Calculated properties

Pd2Cl5F3 in Cm; PBEsol; minimum optical phonon frequency ω_min at the Γ point (imaginary modes negative): 58.64 cm-1
vacancy-ordered double perovskite Rb2SnCl6, [001] axis strained uniaxially by -1%; PBEsol; static dielectric constant ε0: 7.7
ordered Mg0.2Zn0.8Se0.6Te0.4 in R3m, (0001) in-plane biaxial strain of -2%; LDA; atomic volume: 24.2 Å3/atom
Ca3MgC6 in Pm; r²SCAN; atomic volume: 15.8 Å3/atom
Ba4Hf3SnO12 in P4/mmm; r²SCAN (remark: without LO-TO splitting); highest phonon wavenumber at q = 0 (without LO–TO splitting): 731 cm-1
PdAuZn in Cm, -2.25% biaxial strain in the (001) plane, other dimensions held; HSEsol; computed VBM–CBM gap: 0.00 eV
La2AlCd in P4/mmm; HSE06; electronic density of states near the Fermi level (within about 0.2 eV): 0.511 states/eV per atom; mean magnitude of the group velocity on the Fermi surface: 3.946 10⁵ m/s; Hill-averaged shear modulus GH: 27.21 GPa; E_VRH: 68.70 GPa; second-order elastic constant C11: 67.42 GPa; second-order elastic constant C12: 32.33 GPa
MgTe in F-43m, +0.8% uniaxial strain along [001]; PBEsol (remark: without LO-TO splitting); highest phonon wavenumber at q = 0 (without LO–TO splitting): 240 cm-1; vs experimental value: unstrained MgTe (phase not stated): zone-centre TO phonon = 235 cm⁻¹ (300 K, Raman spectroscopy)
ordered AlAs0.5Sb0.5 in R3m, uniaxial ε_[0001] = +3%, ε⊥ = 0; TPSSh; computed VBM–CBM gap: 1.05 eV
TlSnCl3 in R-3; r2SCAN0; computed lowest direct band-gap energy E_dir: 5.087 eV
Ca2Al2Se5 in P-3m1, +1.5% biaxial strain in the (0001) plane, other dimensions held; HSE06+D3; minimum optical phonon frequency ω_min at the Γ point (imaginary modes negative): 35.31 cm-1
TiAlO3 in R-3; HSE06; net magnetic moment μ: 0.20 μB per atom
Ti3Mo2Pt in P4/mmm, at 6 GPa; HSE06 (remark: without LO-TO splitting); highest phonon wavenumber at q = 0 (without LO–TO splitting): 309 cm-1
beta-AuSe in C2/m; HSE06+D3(BJ); atomic volume: 22.2 Å3/atom; vs experimental value: volume = 23.02 Å³/atom (diffraction)
PtZn2Ga in P4/mmm; HISS; B0: 127 GPa
ordered Ga0.5Al0.5As in R-3m; HSE06 (remark: without LO-TO splitting); highest phonon wavenumber at q = 0 (without LO–TO splitting): 223 cm-1
ScMo5 in C2/m, 3 GPa; HSE06; atomic volume: 15.8 Å3/atom
Ge2Si2C in R3m; SCAN; computed VBM–CBM gap: 0.00 eV
ordered MgSi0.5Sn0.5 in I4/mmm; HSE06; second-order elastic constant C44: 9.66 GPa
Rb2YScSe4 in P2/m; r2SCANh; computed VBM–CBM gap: 2.56 eV
MnZnSn in P4/nmm; HSE06 (remark: not the ground state); net magnetic moment μ: 1.30 μB per atom
Cu5Sn in C2/m; PBEsol (remark: without LO-TO splitting); highest phonon wavenumber at q = 0 (without LO–TO splitting): 236 cm-1
ordered GaP0.5As0.25Sb0.25 in P3m1, [1-100] axis strained uniaxially by +1%; PET-OMat-S (machine-learned potential); ΔE vs. the undeformed cell: 0.634 meV/atom; uniaxial stress (+ tensile, − compressive): 0.875 GPa
ZnCN2 in I-42d, -1.5% uniaxial strain along [110], other dimensions held; DD-r2SCANH; computed VBM–CBM gap: 6.11 eV; vs experimental value: unstrained ZnCN2 (I-42d): band gap = 4.32 eV (indirect gap)
LiNi7 in Fm-3m, at the lattice parameters of PtNi7; PBEsol; minimum optical phonon frequency ω_min at the Γ point (imaginary modes negative): 124.4 cm-1
Nb3Te2 in I4/mmm; rVV10; E_f: -0.29 eV atom⁻¹
RuGe2 in C2/m, +1% uniaxial strain along [100]; HSE06; atomic volume: 15.4 Å3/atom
Ni2Al in Cmc21, at 2.5 GPa; MACE-MPA-0 (machine-learned potential); minimum optical phonon frequency ω_min at the Γ point (imaginary modes negative): 86.34 cm-1
BaNiO3 in P6_3mc, +2% biaxial (0001) strain at constant perpendicular cell length; HSE06; computed lowest direct band-gap energy E_dir: 3.201 eV
ScPdNiIn in F-43m; optPBE-vdW; electronic density of states near the Fermi level (within about 0.2 eV): 0.583 states/eV per atom; mean magnitude of the group velocity on the Fermi surface: 5.398 10⁵ m/s; Hill-averaged shear modulus GH: 39.48 GPa; E_VRH: 106.4 GPa; second-order elastic constant C11: 145.2 GPa; second-order elastic constant C12: 101.5 GPa
Ba3HfZrTiO9 in P3m1, +2% biaxial (0001) strain at constant perpendicular cell length; r²SCAN (remark: without LO-TO splitting); highest phonon wavenumber at q = 0 (without LO–TO splitting): 743 cm-1
Al5Ge3 in P1; r²SCAN (remark: doubtful: it relaxed to a cell whose proportions differ from the given one's by over 8%); B0: 58 GPa